formula	space group	method	volume [Å³ per atom]	experimental value
lanthanum copper oxyselenide	#129	LDA	16.9	volume = 18.19 Å³/atom (diffraction)
double perovskite barium zinc tungstate	-	vdW-DF3-opt2	13.4	volume = 13.37 Å³/atom (diffraction)
NaNO2	Imm2	HSEsol	12.9	volume = 13.83 Å³/atom (diffraction)
tetragonal KO2	I4/mmm	AM05	17.2	volume = 18.16 Å³/atom (diffraction)
LaTi2Al20	#227	r²SCAN+rVV10	17.0	volume = 17.52 Å³/atom (298 K, diffraction)
Mn2Mo3O8	#186	vdW-DF-cx	11.2	volume = 11.50 Å³/atom (diffraction)
double perovskite barium nickel tungstate	-	r²SCAN+U	13.2	volume = 13.12 Å³/atom (diffraction)
OsSe2	Pa-3	SCAN	17.4	volume = 17.52 Å³/atom (diffraction)
mullite-type Bi2Fe4O9	-	r²SCAN0	13.4	volume = 13.34 Å³/atom (diffraction)
calcite (calcium carbonate)	-	BEEF-vdW	12.9	volume = 12.25 Å³/atom (295 K, diffraction)
Ba2GdInSe5	#36	PBEsol	29.0	volume = 29.57 Å³/atom (153 K, diffraction)
CePt	#63	PET-OMATPES (a learned potential that was trained on r²SCAN), at its own relaxed structure and not DFT's	24.1	volume = 23.78 Å³/atom (diffraction)
rhombohedral potassium iodate	#160	PBE0	18.4	KIO3 (P1): volume = 17.78 Å³/atom (diffraction)
Au2HfAl	#225	vdW-DF-cx	17.5	-
alpha-magnesium bismuthide	#164	BLYP	30.0	-
α-arsenic telluride	#12	revPBE+D3	26.4	volume = 28.47 Å³/atom (diffraction)